r2SCAN predicts that Al6Fe6Hf [No. 71] has a formation enthalpy of -0.3 eV atom⁻¹.

r2SCAN gives Sr3CaO4 [Pm-3m] a formation enthalpy of -3.0 eV atom⁻¹.

HSE06 predicts that Cu3NdS3 [No. 162] has a formation enthalpy of -1.0 eV atom⁻¹.

r2SCAN gives zabuyelite (Li2CO3) a formation enthalpy of -2.0 eV atom⁻¹. When Li2CO3 (C2/c) is measured, the formation enthalpy is -1200 kJ/mol (thermochemical compilation).

r2SCAN+D4 gives Mo2CeO8 [No. 164] a formation enthalpy of -2.5 eV atom⁻¹.

r2SCAN gives ZrBa4O6 [No. 167] a formation enthalpy of -3.1 eV atom⁻¹.

r2SCAN predicts that Sn6Fe6Tb [No. 63] has a formation enthalpy of -0.1 eV atom⁻¹.

r2SCAN predicts that GaY3O6 [No. 148] has a formation enthalpy of -3.4 eV atom⁻¹.

r2SCAN predicts that WTi3C4 [No. 139] has a formation enthalpy of -0.8 eV atom⁻¹.

r2SCAN gives CuMg2AlSe4 [I-4] a formation enthalpy of -1.1 eV atom⁻¹.

r2SCAN+rVV10 predicts that zincblende ZnPo has a formation enthalpy of -0.3 eV atom⁻¹.

r2SCAN gives SnAlMn [No. 129] a formation enthalpy of -0.1 eV atom⁻¹.

r2SCAN+D4 predicts that Ta2LaSbO9 [No. 63] has a formation enthalpy of -2.9 eV atom⁻¹.

r2SCAN+rVV10 gives Sr3Ge2O7 [No. 14] a formation enthalpy of -2.7 eV atom⁻¹.

r2SCAN predicts that Ni6MnAs [No. 123] has a formation enthalpy of -0.2 eV atom⁻¹.

r2SCAN+rVV10 predicts that CeSr2O4 [No. 55] has a formation enthalpy of -3.4 eV atom⁻¹.

HSE06 gives RbLaTa2O7 [P4/mmm] a formation enthalpy of -3.0 eV atom⁻¹.

r2SCAN predicts that Fe2CeGeC [No. 63] has a formation enthalpy of -0.3 eV atom⁻¹.

r2SCAN gives Heusler AlTiCo2 a formation enthalpy of -0.6 eV atom⁻¹. When it is measured, the formation enthalpy is -220 kJ/mol (powder, 298 K, high-temperature direct synthesis calorimetry).

r2SCAN gives AlCuTa [No. 38] a formation enthalpy of -0.3 eV atom⁻¹.

r2SCAN predicts that ErFe6Sn4Ge2 [P6/mmm] has a formation enthalpy of -0.1 eV atom⁻¹.

r2SCAN predicts that Al6CuRu5 [No. 164] has a formation enthalpy of -0.7 eV atom⁻¹.

r2SCAN+rVV10 gives Be2MgSe3 [No. 36] a formation enthalpy of -1.1 eV atom⁻¹.

r2SCAN predicts that ZnLaCsTe3 [No. 63] has a formation enthalpy of -1.4 eV atom⁻¹.